According to revPBE+D3(BJ), CdZn3O4 (space group Pm) (on the lattice of MgZn3O4) has a computed minimum vertical band gap of 0.491 eV. In the lab, CdZn3O4 (alloy, P63mc) shows a band gap of 2.46 eV (film, near-band-edge luminescence).